DFT results

[DFT-r2SCAN] titanium ruthenium antimonide Ti6Ru7Sb3 in P3m1, No. 156: volume = 16 Å³/atom
[DFT-r2SCAN] LaC2 in Cmcm: volume = 15 Å³/atom [experimental value: LaC2 (I4/mmm): volume 16.95 Å³/atom (diffraction)]
[DFT-r2SCAN] AcAlGeO5 in Pbam, No. 55: volume = 12 Å³/atom
[r2SCAN+rVV10] Y3O4Br in Cmcm: volume = 17 Å³/atom